DFT results

Ba2MnP2O8 [#12] by r²SCAN → volume 16 Å³/atom [measured: Ba2MnP2O8 (P21/c): volume = 14.89 Å³/atom (diffraction)]
Pu [#225] by r²SCAN (remark: not the ground state; doubtful) → volume 30 Å³/atom [measured: Pu (P21/m): volume = 20.04 Å³/atom (diffraction)]
Ge2Bi2S5 [#164], +1.2% biaxial strain in the (0001) plane by rev-vdW-DF2 → volume 24 Å³/atom
HgTe [F-43m] by Stillinger-Weber (force field) → volume 34 Å³/atom [measured: volume = 34.01 Å³/atom (diffraction)]
Rh21NiPt2 [#71] by r²SCAN → volume 14 Å³/atom
Zr4HfAlN6 [#12], +1% biaxial strain in the (001) plane by PET-OMAD-S (machine-learned potential) → volume 13 Å³/atom
C10H9NO2 [#4], at 4 GPa by r²SCAN+D3(BJ) → volume 8 Å³/atom [measured: C10H9NO2 (P21) at ambient pressure: volume = 9.85 Å³/atom (294 K, diffraction)]
NiCo3Ge3Si [R3], -1.6% biaxial strain in the (10-10) plane by r²SCAN → volume 12 Å³/atom
Ir8AgAu [#10] by GGA-PBEsol → volume 15 Å³/atom
BaCuSi [P63/mmc] by rMS-RPBEl → volume 25 Å³/atom
Mg5RhCu [#123] by HSE → volume 19 Å³/atom
AgAu2In [#36] by SevenNet-0 (machine-learned potential) (remark: doubtful: it relaxed to a cell whose proportions differ from the given one's by over 8%) → volume 20 Å³/atom
vysotskite (PdS) [P42/m], -1.2% uniaxial strain along [100] by HSE → volume 17 Å³/atom [measured: unstrained PdS (P42/m): volume = 17.07 Å³/atom (diffraction)]
Hg8Ge [#139] by HSE → volume 25 Å³/atom
Zn7S5SeTe [#160] by Stillinger-Weber (force field) → volume 22 Å³/atom
ordered Mg0.5Cd0.5Se [#115] by GGA-PBEsol → volume 27 Å³/atom